DFT results

We ran HSE on orthorhombic Ra$_{3}$Am$_{2}$O$_{5}$Te in Pmmm and found that its calculated least direct gap is 2.53 eV. Experiment gives Zn3N2 (cubic anti-bixbyite, Ia-3) an optical gap of 1.31 eV (film, optical transmittance and reflectance). Experiment gives Zn3N2 (cubic, Ia-3) a band gap of 1.23 eV (film). We ran HSE on cubic zinc nitride in Ia$\bar{3}$ and found that its calculated least direct gap is 0.92 eV, its calculated band gap with spin-orbit coupling is 0.91 eV and its calculated least direct gap with spin-orbit coupling is 0.91 eV. When wolframite-type scandium tantalate in P2/c is calculated with HSE, the calculated least direct gap is 5.83 eV, the calculated band gap with spin-orbit coupling is 5.82 eV and the calculated least direct gap with spin-orbit coupling is 5.82 eV. When orthorhombic ordered Sr$_{0.75}$Ca$_{0.25}$S in Cmmm is calculated with GW (G₀W₀@r2SCAN), the calculated least direct gap is 4.38 eV, the quasiparticle weight at valence top is 0.78, the quasiparticle weight at conduction bottom is 0.83, the calculated band gap with spin-orbit coupling is 4.35 eV and the calculated least direct gap with spin-orbit coupling is 4.35 eV. When Am2ReO5 in I4/m is calculated with HSE, the calculated least direct gap is 1.85 eV. When trigonal K$_{2}$BaMnV$_{2}$O$_{8}$ in P$\bar{3}$m1 is calculated with HSE, the calculated least direct gap is 4.24 eV. We ran r2SCAN+rVV10 on K2PbSeS in P21/m and found that its calculated least direct gap is 1.66 eV and its calculated band gap with spin-orbit coupling is 1.30 eV. We ran HSE on monoclinic C$_{8}$H$_{14}$O$_{5}$ in P2$_{1}$ and found that its calculated least direct gap is 7.01 eV and its calculated band gap with spin-orbit coupling is 6.95 eV.